crystal & symmetry & system & expt. & functional & remark & result \\
\hline
Y4Co3Pt & P4/mmm, tetragonal & - & - & DFT (PBEsol) & - & N(E) within ~0.2 eV of EF 0.494 states/eV per atom; spin polarization around the Fermi energy 5.76 %; highest spin moment of any atom 0.729 μ_B \\
Na3BrI2 & Cc, monoclinic & P1 order with 56% unlike pairs & - & MACE-MPA-0 (machine-learned potential) & - & K0 12 GPa \\
AgVO3 & R-3 & - & - & r2SCAN meta-GGA & - & median photon energy of the optical transitions 3.837 eV \\
SnGe8Si3 & P3m1 & - & - & HSE06 hybrid DFT & doubtful: it includes the strain energy of another functional's geometry & heat of formation 0.06 eV per atom \\
Ga3B3As4Bi2 & P3m1, trigonal & - & - & PET-MAD-S 1.6 (machine-learned potential) & - & atomic volume 20.5 Å³ per atom \\
MgAl2O4 spinel & Fd-3m & -1.5% biaxial strain in the (110) plane, other dimensions held & - & SCAN & - & directionally averaged hole effective mass (harmonic mean) 2.083 m_0 \\
CeCu2Si2 & I4/mmm, tetragonal & - & - & DFT (PBEsol) & - & N(E) within ~0.2 eV of EF 1.423 states/eV per atom \\
COSe & R3m & at 1 GPa & - & rev-vdW-DF2 & - & atomic volume 20.6 Å³ per atom \\
ZrTiN2 & C2, monoclinic & -3% biaxial strain in the (010) plane & - & HSEsol & - & N(E) within ~0.4 eV of EF 0.300 states/eV per atom \\
VRe2 & Fd-3m, cubic & - & - & MACE-MPA-0 (machine-learned potential) & - & lowest optical-branch frequency at the BZ center (negative for an imaginary mode) -39.05 cm-1 \\
In5AlP5Sb & Pmm2, orthorhombic & +1% uniaxial strain along [100] & - & MACE-MPA-0 (machine-learned potential) & - & strain energy per atom 0.610 meV/atom; uniaxial stress (tension positive) 0.725 GPa \\
Mg2Fe3In & R-3m, rhombohedral & - & - & PET-OMat-S (machine-learned potential) & without LO-TO splitting & ω_max(Γ) 280 cm-1 \\
AuCo2Sn2 & Pmma, orthorhombic & - & - & MACE-MPA-0 (machine-learned potential) & - & lowest optical-branch frequency at the BZ center (negative for an imaginary mode) 46.09 cm-1 \\
HfSSe & P6_3mc, hexagonal & - & - & SCAN+rVV10 & - & heat of formation -1.65 eV per atom \\
PdFe15 & Pm-3m, cubic & - & - & MACE-MPA-0 (machine-learned potential) & - & heat of formation 0.03 eV per atom \\
NiIr2Cu5 & Pmmm, orthorhombic & - & - & r2SCAN meta-GGA & - & N(E) within ~0.2 eV of EF 0.919 states/eV per atom \\
CrTeBr & C2/m, monoclinic & - & - & rVV10 & - & lowest optical-branch frequency at the BZ center (negative for an imaginary mode) 73.27 cm-1 \\
CdScPS & R3m, rhombohedral & - & - & r2SCAN meta-GGA & - & atomic volume 25.7 Å³ per atom \\
Sr3Fe3Si2NbO14 & P321 & spins 120° order & Sr3Fe3Si2NbO14 (P321): ordered moment 3.87 μB (for Fe, 1.8 K, neutron powder diffraction) & DFT (PBEsol) & doubtful: differences from other cells or methods may come from unequal k-meshes, smearings or other settings & highest spin moment of any atom 3.505 μ_B \\
Pb2MgReO6 & Fm-3m, cubic & - & - & PET-OMat-S (machine-learned potential) & - & atomic volume 13.0 Å³ per atom \\
ScIn2SiS2 & C2/c, monoclinic & at 2 GPa & - & r2SCAN meta-GGA & - & N(E) within ~0.4 eV of EF 0.255 states/eV per atom \\
Sr2La2NiW2O12 & R-3m, rhombohedral & - & - & PET-OMat-S (machine-learned potential) & - & lowest optical-branch frequency at the BZ center (negative for an imaginary mode) -184.9 cm-1 \\
MgHfPtZn & P-42m, tetragonal & - & - & r2SCAN meta-GGA & doubtful & energy relative to the F-43m ordering 24.24 meV/atom \\
W2Zr2Se3Te5 & P3m1, trigonal & on the lattice of W2Mo2Se3Te5 & - & r2SCAN+rVV10 & - & N(E) within ~0.4 eV of EF 0.477 states/eV per atom \\